NaIn$_2$BiI$_6$ (R3, No. 146), Br$_{I}$ center (site 1 of 2), 4.17% Br | HSE06 | theoretical largest gap near E$_F$: 2.554 eV | theoretical HOMO-LUMO energy gap ΔE$_{HL}$: 2.554 eV
wolframite-type nickel(II) molybdate (P2/c, No. 13), Zn$_{Ni}$ center, 1 in 4 | HSE06 (remark: not the ground state) | theoretical largest gap near E$_F$: 3.190 eV | theoretical HOMO-LUMO energy gap ΔE$_{HL}$: 3.190 eV | net spin magnetization integrated over the cell: 6 Bohr magnetons | largest single-site spin moment (m$_{max}$): 1.735 Bohr magnetons; vs experiment: undoped NiMoO4 (P2/c): band gap = 1.7 eV (polycrystal, 295 K, optical reflectance edge)
ordered MoS$_{0.5}$Se$_{1.5}$ (Pmm2, No. 25), neutral V$_{Mo}$ center (site 4 of 4), 48-atom cell | HSE06 | theoretical largest gap near E$_F$: 0.642 eV | theoretical HOMO-LUMO energy gap ΔE$_{HL}$: 0.642 eV | net spin magnetization integrated over the cell: 4 Bohr magnetons | largest single-site spin moment (m$_{max}$): 0.337 Bohr magnetons
CaLaAgSe3 (P21/m) | HSE06 | theoretical largest gap near E$_F$: 1.626 eV | theoretical HOMO-LUMO energy gap ΔE$_{HL}$: 1.626 eV
Rb$_2$Ni$_3$S$_4$ (Fmmm, No. 69), neutral V$_{S}$ center, 36-atom cell | HSEsol | theoretical largest gap near E$_F$: 1.697 eV | theoretical HOMO-LUMO energy gap ΔE$_{HL}$: 1.697 eV
hafnium trisulphide (HfS$_3$) (P2$_1$/m, No. 11) | DSH | theoretical largest gap near E$_F$: 2.279 eV | theoretical HOMO-LUMO energy gap ΔE$_{HL}$: 2.279 eV; vs experiment: band gap = 1.95 eV
Sr$_2$CuO$_2$Cl (R$\bar{3}$m, No. 166), Br$_{Cl}$ center, 1 in 4 | r2SCAN+D4 | theoretical largest gap near E$_F$: 2.849 eV | theoretical HOMO-LUMO energy gap ΔE$_{HL}$: 2.849 eV
Ag2BiO3 (Pnn2) | optB88-vdW | theoretical largest gap near E$_F$: 0.964 eV | theoretical HOMO-LUMO energy gap ΔE$_{HL}$: 0.767 eV; vs experiment: band gap = 1.25 eV (orthorhombic Pnn2, ceramic, spectroscopic ellipsometry)
cubic magnesium dioxide, Sb$_{Mg}$ center, 1 in 16 | AM05 | theoretical largest gap near E$_F$: 1.365 eV | theoretical HOMO-LUMO energy gap ΔE$_{HL}$: 0.000 eV; vs experiment: MgO2 (Pa-3): optical gap = 4.41 eV (nanostructure, UV-Vis absorption)
Mg$_4$Zn$_3$O$_7$ (Imm2, No. 44), N$_{O}$ center (site 4 of 7), 7.14% N | HSE06 | theoretical largest gap near E$_F$: 1.945 eV | theoretical HOMO-LUMO energy gap ΔE$_{HL}$: 1.423 eV | net spin magnetization integrated over the cell: 1 Bohr magnetons | largest single-site spin moment (m$_{max}$): 0.557 Bohr magnetons
Sn$_2$ZnO$_3$ (Pmn2$_1$, No. 31), neutral V$_{O}$ center (next to 1 Sn and 2 Zn), 24-atom cell | HSE06 | theoretical largest gap near E$_F$: 1.182 eV | theoretical HOMO-LUMO energy gap ΔE$_{HL}$: 1.182 eV
Fr2TlAlF6 (Fm-3m), Ge substituting for Al, 1 in 4 | HSE06 | theoretical largest gap near E$_F$: 4.508 eV | theoretical HOMO-LUMO energy gap ΔE$_{HL}$: 0.000 eV